vdW-DF3-opt2 predicts that lead(IV) sulfide [P4_2/mnm] has a V/N of 26.8 Å^3/atom.
HSE06 gives Li2CdGeSe2S2 [P1] a V/N of 23.2 Å^3/atom.
HSE06 predicts that the Zr-Ni compound ZrNi2 [Fd-3m] has a V/N of 13.8 Å^3/atom. In experiments on it, the volume is 13.78 Å³/atom (diffraction).
r2SCAN predicts that CdZnTe2 [Pmm2] has a V/N of 31.8 Å^3/atom.
PET-OMAD-S (machine-learned potential) gives 4H-silicon carbide ((11-20) biaxial strain, ε = -1.5%) a V/N of 10.1 Å^3/atom. When unstrained SiC (51-layer polytype, R3m) is measured, the volume is 10.34 Å³/atom (diffraction).
PBEsol gives scandium tantalum niobium oxide (Sc2TaNbO8) [P-1] a V/N of 11.8 Å^3/atom.
PBEsol gives strontium scandium tantalum oxide (Sr2ScTaO6) [P4/mmm] a V/N of 13.2 Å^3/atom.
r²SCAN+SOC predicts that the Ca-La-Ir compound CaLa2Ir [R3m] (under 2 GPa pressure) has a V/N of 35.0 Å^3/atom.
HSE06 predicts that the Pd-Ag-Au-In compound Pd6AgAu3In2 [Cm] has a V/N of 16.5 Å^3/atom.
r2SCAN gives Al3AsTe2 [C2/m] a V/N of 22.5 Å^3/atom.
HISS gives CdMg6S7 [R3m] a V/N of 22.9 Å^3/atom.
MACE-MPA-0+D3(BJ) (machine-learned potential) gives barium strontium scandium sulfide (BaSrSc2S6) [Cm] a V/N of 24.5 Å^3/atom.
rev-vdW-DF2 gives the Zr-Pd-In compound Zr2PdIn [P4/mmm] a V/N of 20.0 Å^3/atom.
PET-MAD-S 1.6 (machine-learned potential) predicts that Pt2SnSiS2 [P2_1] has a V/N of 18.0 Å^3/atom.
rigid-ion Morse (force field) gives alpha-SrSiO3 [C2/c] (+2.4% biaxial strain in the (001) plane) a V/N of 15.7 Å^3/atom. As measured, unstrained SrSiO3 (C2/c) has a volume of 14.87 Å³/atom (293 K, diffraction).
PBEsol predicts that Sc2Cu2C [R-3m] has a V/N of 14.9 Å^3/atom.
rVV10 predicts that V3ZrS5Te3 [P3m1] has a V/N of 22.3 Å^3/atom.
r²SCAN+SOC gives scandium indium sulfide (Sc2In2S) [R-3m] a V/N of 22.6 Å^3/atom.
r2SCAN predicts that Ge3P4 [P-43m] has a V/N of 20.3 Å^3/atom.
HSE06 gives SnCd3SSe3 [R3m] a V/N of 23.3 Å^3/atom.
r2SCAN gives ZnCd3SeTe3 [Pmm2] a V/N of 31.8 Å^3/atom.
PBEsol predicts that the Rh-Pd-Zn-Al compound RhPdZnAl [P4mm] has a V/N of 13.5 Å^3/atom.
PET-MAD-S 1.6+D3(BJ) (machine-learned potential) gives BiSb3S4F4 [Pm] a V/N of 18.7 Å^3/atom.
GAM gives antifluorite Rh2As a V/N of 15.6 Å^3/atom.